At the PBE level, rhombohedral InAlPSb [#160] shows a mean atomic volume of 28 Å3/atom.
Measurements on AuCu3 (Pm-3m) find a volume of 13.08 Å³/atom (diffraction). According to PET-OMAD-S (machine-learned potential), L12 AuCu₃ [#221] has a mean atomic volume of 13 Å3/atom.
Measurements on unstrained LaB6 (Pm-3m) find a volume of 10.26 Å³/atom (diffraction). According to r²SCAN, cubic lanthanum hexaboride [#221] (+0.75% uniaxial strain along [001]) has a mean atomic volume of 10 Å3/atom.
At the MEAM (force field) level, MnFe3 [C2/m] (-1% biaxial strain in the (001) plane) shows a mean atomic volume of 12 Å3/atom.
At the PET-OMat-S (machine-learned potential) level, trigonal ordered Cd₀.₂₅Mg₀.₇₅O [#156] shows a mean atomic volume of 13 Å3/atom.
According to PBE+D3(BJ), trigonal ordered WS₀.₂₅Se₁.₇₅ [#156] (+2.4% uniaxial strain along [1-100]) has a mean atomic volume of 20 Å3/atom.
According to EAM (force field), hexagonal TiMoCo₆ [#187] has a mean atomic volume of 12 Å3/atom.
At the LDA level, TiSn2SSe5 [P3m1] (+3% uniaxial strain along [11-20]) shows a mean atomic volume of 23 Å3/atom.
According to PBE, orthorhombic PbTaCSn [#25] has a mean atomic volume of 24 Å3/atom.
Experiment gives unstrained Ba2YGaTe5 (Cmc21) a volume of 34.73 Å³/atom (153 K, diffraction). According to CHGNet 0.3.0+D3(BJ) (machine-learned potential), orthorhombic Ba₂YGaTe₅ [#36] (-2.4% uniaxial strain along [001]) has a mean atomic volume of 34 Å3/atom.
According to GFN1-xTB (tight binding), Mo6CaS8 [R-3] (+0.8% uniaxial strain along [0001]) has a mean atomic volume of 18 Å3/atom.
As measured, NaBr (Fm-3m) has a volume of 26.64 Å³/atom (diffraction). At the LDA level, CsCl-type sodium bromide [#221] shows a mean atomic volume of 23 Å3/atom.